1. Sr₂WO₅ [Pnma], +3% biaxial strain in the (001) plane: DFT-PBE longest distance from O to its first shell of neighbours 2.140 Å, strain normal to the (001) plane -2.660 %
2. CuPt-ordered GaAs₀.₅Sb₀.₅ [R3m], on the lattice of Al2AsSb: DFT-PBE (remark: doubtful) density of states within about 0.2 eV of the Fermi level 0.023 states/eV per atom
3. CaB₃C₃ [R3m]: DFT-PBEsol density of states within about 0.2 eV of the Fermi level 0.348 states/eV per atom, shear modulus (Hill average) 26.53 GPa, Young's modulus (Hill average) 74.93 GPa, elastic constant C11 182.8 GPa, elastic constant C12 114.7 GPa, elastic constant C13 180.8 GPa
4. half-Heusler YPdBi: DFT-PBE formation energy -0.9 eV per atom
5. Sb₂S [Cmce]: LAK density of states within about 0.4 eV of the Fermi level 0.440 states/eV per atom
6. GeSi4 [R-3m], -0.5% biaxial strain in the (0001) plane: DFT-PBE calculated smallest direct gap 1.262 eV
7. 8H-ZnS, +2% biaxial strain in the (0001) plane: GLLB-SC hole mass (harmonic mean over directions) 0.427 m_e; vs observed: unstrained ZnS (wurtzite, P63mc): hole mass = 0.6 m_e
8. CoAg₂Cu [Ama2]: DFT-PBEsol density of states within about 0.2 eV of the Fermi level 0.733 states/eV per atom, spin polarisation near the Fermi level -57.55 %, largest spin moment on one atom 1.541 μB
9. Cu3TeS3Cl [R3m]: r²SCAN0 calculated band gap 2.6 eV
10. CoFe [R3̄m]: DFT (LDA) (remark: doubtful) energy relative to the P2/c structure -91.11 meV/atom
11. CdHfP2 [R3m], at 1 GPa: HSE06@PBE calculated smallest direct gap 2.534 eV
12. rock-salt AgCl [Fm3̄m]: revPBE volume 23 Å³ per atom; vs observed: volume = 21.33 Å³/atom (diffraction)